Compound & Symmetry & System & Method & Remark & Result & lab value \\
\hline
vanadium cobalt germanide VCoGe & No. 194 & -2.4% isotropic strain within the (0001) plane & DFT (r2SCAN) & - & V/N 11.9 Å^3/atom & - \\
cerium nickel arsenide CeNiAs & No. 194 & - & DFT-PBEsol & without LO-TO splitting & top zone-centre optical mode 273 cm⁻¹ & - \\
K3NaS2 & P-4m2 & - & HSEsol & - & computed min. direct gap 3.221 eV & - \\
Sr2Au2NiO2Se2 & I4/mmm & - & MS-PBEl & doubtful & V/N 18.0 Å^3/atom & - \\
PbSi$_{3}$CGe$_{3}$ & No. 25 & - & HSEsol & doubtful & computed min. direct gap 0.648 eV & - \\
V$_{2}$MoCr intermetallic & No. 216 & +1.5% isotropic strain within the (001) plane & PET-OMat-S (machine-learned potential) & without LO-TO splitting & top zone-centre optical mode 295 cm⁻¹ & - \\
titanium sulfide TiS$_{2}$ & No. 205 & - & DFT (r2SCAN) & - & V/N 18.0 Å^3/atom & TiS2 (C2/m): volume = 39.12 Å³/atom (diffraction) \\
zinc telluride ZnTe & No. 181 & - & DFT-PBEsol & - & relative energy vs. the sphalerite-type polymorph 125.9 meV per atom & - \\
zirconium vanadium molybdenum nitride Zr$_{2}$VMo$_{3}$N$_{6}$ & No. 149 & - & DFT (r2SCAN) & - & ρ 7.983 g/cm³; average nearest-neighbour interatomic distance 2.174 Å; cell length a 5.048 Å; unit-cell parameter c 5.704 Å; average distance from the V site to its 6 nearest neighbors 2.141 Å & - \\
magnesium zirconium nitride Mg$_{2}$ZrN$_{2}$ & No. 164 & - & DFT (r2SCAN) & without LO-TO splitting & top zone-centre optical mode 490 cm⁻¹ & - \\
CdLaLuSiO$_{6}$ & No. 146 & - & r2SCAN+D4 & - & conduction-band effective mass 0.47 m_e & - \\
strontium cobalt oxide SrCoO$_{2}$ & No. 152 & - & SCAN+rVV10 & doubtful: it includes the strain energy of another functional's geometry & formation energy from the elements -2.13 eV atom⁻¹ & - \\
SnGeSTe & No. 31 & - & rVV10 & - & directionally averaged hole effective mass (harmonic mean) 0.289 m_e; shear modulus (VRH average) 11.90 GPa; Hill-averaged Young's modulus 30.87 GPa; frequency of the highest optical mode at Γ in the computed cell 248.9 cm⁻¹; Poisson's ratio from the Hill-averaged bulk and shear moduli 0.297 & - \\
LiMg$_{2}$Ir$_{3}$Ni$_{3}$Ga$_{3}$ & No. 44 & - & PET-OMat-S (machine-learned potential) & - & formation energy from the elements -0.39 eV atom⁻¹ & - \\
Nb$_{2}$VRh intermetallic & No. 40 & - & hybrid DFT (HSE06) & doubtful: it includes the strain energy of another functional's geometry & formation energy from the elements -0.36 eV atom⁻¹ & - \\
calcium ruthenium arsenide CaRuAs & No. 187 & - & SevenNet-l3i5 (machine-learned potential) & - & formation energy from the elements -0.52 eV atom⁻¹ & - \\